ZrTiS2Se2 (P3m1) | HSE06 hybrid DFT | calculated min. direct gap: 0.938 eV
SrMg2AsBi (P3m1), on the lattice of CaMg2AsBi | HSE06 hybrid DFT | calculated min. direct gap: 1.392 eV
TiGeO4 (Cmmm), at 5 GPa | DFT (PBEsol) | calculated min. direct gap: 1.247 eV
Sr2LaTaO6 (R-3) | HSE06 hybrid DFT | calculated min. direct gap: 5.487 eV
3R-MoS2 (R3m), +2% uniaxial strain along [1-100], other dimensions held | PBE0 | calculated min. direct gap: 2.877 eV
anatase titania (I4_1/amd), +1.6% uniaxial strain along [001], other dimensions held | HSE06 hybrid DFT | calculated min. direct gap: 4.013 eV | total energy per atom referenced to zero strain: 1.663 meV/atom | tension-positive uniaxial stress: 3.560 GPa [lab value: unstrained TiO2 (anatase, I41/amd): smallest direct gap 3.5 eV]
KNa2Au3P2 (R-3m), +3% shear strain between [1-100] and [0001] | DSH | calculated min. direct gap: 1.487 eV
orthorhombic copper germanium selenide, -0.5% biaxial strain in the (010) plane | HSE12s (remark: doubtful) | calculated min. direct gap: 0.329 eV [lab value: unstrained Cu2GeSe3 (Imm2): band gap 0.78 eV (direct)]
SrSnSSe (Pmm2) | HSE06 hybrid DFT | calculated min. direct gap: 0.681 eV
InGa5As3Sb3 (P3m1), +1.6% biaxial strain in the (0001) plane | HSE06 hybrid DFT | calculated min. direct gap: 0.189 eV | total energy per atom referenced to zero strain: 5.654 meV/atom | mean in-plane stress (negative in compression): 2.082 GPa
Ca2SCl2 (P-3m1) | PBE0 | calculated min. direct gap: 6.157 eV
In3Ga2AlP6 (Pmm2) | r2SCAN meta-GGA | calculated min. direct gap: 1.636 eV
CsRb2AuF4 (Imm2) | PBE0 | calculated min. direct gap: 3.517 eV
rock-salt magnesium telluride, +4.5% biaxial strain in the (111) plane, other dimensions held | r2SCAN meta-GGA | calculated min. direct gap: 2.192 eV [lab value: unstrained MgTe (F-43m): band gap 3.5 eV (quoted in the Experimental column of Table 1)]
NaSnCl3 (Cmc21) | rVV10 | calculated min. direct gap: 2.734 eV
SrPdF6 (Fm-3m), on the lattice of CaPdF6 | HSE06 hybrid DFT | calculated min. direct gap: 4.773 eV
YAgOSe (P4/nmm) | SCAN | calculated min. direct gap: 1.470 eV
Föppl-structure dilithium peroxide, -1.5% uniaxial strain along [11-20] | HSE06 hybrid DFT | calculated min. direct gap: 4.178 eV [lab value: unstrained LiO (P63/mmc): optical gap 3.0 eV (powder, 295 K, UV/Vis diffuse reflectance)]
SrMg5P4 (P-3m1) | r²SCAN0 | calculated min. direct gap: 3.671 eV
double perovskite NaLa2TaO6, -1.6% biaxial strain in the (010) plane | HSE06 hybrid DFT | calculated min. direct gap: 5.854 eV | total energy per atom referenced to zero strain: 3.786 meV/atom | mean in-plane stress (negative in compression): -2.801 GPa
Cs2KZrOH5 (I4mm) | HSE06 hybrid DFT | calculated min. direct gap: 3.747 eV
In3AlAs2P2 (P3m1) | HSE12+SOC | calculated min. direct gap: 1.423 eV
LaYO3 (P3m1) | sX-LDA | calculated min. direct gap: 5.728 eV
In2GaAlTe4 (C2) | DFT-LDA | calculated min. direct gap: 0.930 eV
TiSnPtS6 (R3), +2.4% biaxial strain in the (0001) plane, other dimensions held | HSE06+D3(BJ) | calculated min. direct gap: 1.424 eV | total energy per atom referenced to zero strain: 12.27 meV/atom | mean in-plane stress (negative in compression): 4.030 GPa
PbAg2Se2 (P-3m1) | HSE06 hybrid DFT | calculated min. direct gap: 1.091 eV
Ba4Tl3InBi4 (Cm), on the lattice of Ba4Tl3InSb4 | DFT-LDA | calculated min. direct gap: 0.886 eV
LaYMo2N6 (Pm), -2.4% uniaxial strain along [001] | DFT (PBEsol) | calculated min. direct gap: 1.227 eV
CdZnTe2 (Pmc21), +4.5% shear strain between [100] and [001] | HSE06 hybrid DFT | calculated min. direct gap: 1.761 eV
K5H4F (R-3m), +2.4% shear strain between [0001] and [11-20] | HSE06 hybrid DFT | calculated min. direct gap: 4.744 eV | total energy per atom referenced to zero strain: 0.507 meV/atom | shear stress σs: 0.308 GPa
LiZn2GaS4 (I-42m) | HSE06 hybrid DFT | calculated min. direct gap: 3.685 eV | hole effective mass (harmonic mean over directions): 0.581 m₀ | Voigt–Reuss–Hill shear modulus: 29.71 GPa | VRH Young's modulus: 76.72 GPa | single-crystal elastic constant C11: 85.29 GPa | single-crystal elastic constant C12: 45.75 GPa
K2PBr5 (C2) | rMS-RPBEl | calculated min. direct gap: 2.836 eV